Calculated properties

Calculations on Pb4CdS5 (lead cadmium sulfide) (No. 166) with PET-MAD-S 1.6 (machine-learned potential) yield a cell volume per atom of 25.3 Å^3/atom.

Calculations on In2AlP2As (No. 8) with SevenNet-l3i5+D3(BJ) (machine-learned potential) yield a cell volume per atom of 24.6 Å^3/atom.

Calculations on CsNdO2 (cesium neodymium oxide) (No. 166) with SevenNet-l3i5 (machine-learned potential) yield a cell volume per atom of 20.7 Å^3/atom. Experiment gives CsNdO2 (P63/mmc) a volume of 20.03 Å³/atom (diffraction).

Calculations on WMo2S2Se4 (No. 8) (-1.2% uniaxial deformation along [010]) with r2SCAN+D3(BJ) yield a cell volume per atom of 19.5 Å^3/atom.

With PET-OMat-S (machine-learned potential), we obtain for Ti4Pt4Sn3Si (titanium platinum tin silicide) (No. 25) a cell volume per atom of 19.4 Å^3/atom.

Calculations on the Ca-Ag compound Ca3Ag2 (No. 71) with PET-OMAD-S (machine-learned potential) yield a cell volume per atom of 28.0 Å^3/atom.

With PBEsol, we obtain for Ga2Al3N5 (gallium aluminum nitride) (No. 160) (pressurized to 4 GPa) a cell volume per atom of 10.6 Å^3/atom.

Calculations on the Ta-V-Ga compound Ta3VGa4 (No. 8) with PBEsol yield a cell volume per atom of 15.5 Å^3/atom.

With SG4, we obtain for yttrium oxyorthogermanate (Y2GeO5) (No. 36) a cell volume per atom of 13.2 Å^3/atom. In the lab, Y2GeO5 (C2/c) shows a volume of 14.09 Å³/atom (300 K, diffraction).

With PET-MAD-S 1.6 (machine-learned potential), we obtain for Au6CdAg (Cmmm) a cell volume per atom of 18.0 Å^3/atom.

Calculations on Li4HCl2Br (No. 10) with PET-OMAD-S+D3(BJ) (machine-learned potential) yield a cell volume per atom of 15.2 Å^3/atom.

With optB86b-vdW, we obtain for YAlSe3 (yttrium aluminum selenide) (No. 160) a cell volume per atom of 24.6 Å^3/atom.

Calculations on the La-Y-Ni compound La3YNi4 (No. 8) with HSEsol yield a cell volume per atom of 21.2 Å^3/atom.

With HSE06, we obtain for the Co-Cu-Al compound Co3CuAl4 (No. 123) a cell volume per atom of 11.6 Å^3/atom.

Calculations on Al3P2As (No. 21) (pressurized to 1.5 GPa) with r2SCAN yield a cell volume per atom of 20.9 Å^3/atom.

Calculations on tungsten trioxide (WO3) (No. 113) (-0.75% (001) biaxial strain) with B3LYP yield a cell volume per atom of 14.2 Å^3/atom. Experimentally, unstrained WO3 (P21/c) has a volume of 13.22 Å³/atom (diffraction).

Calculations on Nb3FeRh2 (P4/mmm) with HSE06 (remark: doubtful) yield a cell volume per atom of 15.4 Å^3/atom.

Calculations on orthorhombic silicon disulfide (No. 72) with PET-OMat-S+D3(BJ) (machine-learned potential) yield a cell volume per atom of 23.8 Å^3/atom. As measured, SiS2 (Ibam) has a volume of 24.96 Å³/atom (diffraction).

With GFN1-xTB (tight binding), we obtain for InAlP2 (indium aluminum phosphide) (No. 115) (+1.5% (110) biaxial strain) a cell volume per atom of 24.0 Å^3/atom.

With PET-OMat-S (machine-learned potential), we obtain for ZrSnO4 (zirconium tin oxide) (No. 65) a cell volume per atom of 12.9 Å^3/atom.

With MACE-MPA-0 (machine-learned potential), we obtain for the Ti-Nb-Al compound Ti3NbAl4 (No. 6) a cell volume per atom of 16.2 Å^3/atom.

With HISS, we obtain for Zr2TaNbGe2 (Immm) a cell volume per atom of 18.4 Å^3/atom.

With r2SCAN, we obtain for RbRhSe2 (rubidium rhodium selenide) (No. 160) a cell volume per atom of 24.2 Å^3/atom.

Calculations on the Au-Ag-Zn compound Au2AgZn (No. 123) (pressurized to 8 GPa) with WC yield a cell volume per atom of 15.5 Å^3/atom.

Calculations on Ta2CrIr (P4/mmm) (at 16 GPa) with HSEsol yield a cell volume per atom of 14.2 Å^3/atom.

With PET-OMat-S (machine-learned potential), we obtain for the Zr-Cu-Ni-Ga compound Zr3Cu2NiGa3 (No. 189) a cell volume per atom of 16.2 Å^3/atom.

Calculations on CsGaAsH (No. 156) with PET-MAD-S 1.6 (machine-learned potential) yield a cell volume per atom of 24.4 Å^3/atom.

Calculations on CsCd2BO3BrCl (R3) with Hartree-Fock yield a cell volume per atom of 29.9 Å^3/atom.

Calculations on In4As3P (No. 221) with r2SCAN+D4 yield a cell volume per atom of 22.2 Å^3/atom.

Calculations on MgZn4Se5 (magnesium zinc selenide) (No. 119) (-1.5% (001) biaxial strain) with PET-MAD-S 1.6 (machine-learned potential) yield a cell volume per atom of 23.1 Å^3/atom.

Calculations on SiSn (No. 44) with MACE-MPA-0 (machine-learned potential) yield a cell volume per atom of 28.9 Å^3/atom.

With PBEsol, we obtain for Y2ScInN4 (I4/mmm) (at 9 GPa) a cell volume per atom of 12.6 Å^3/atom.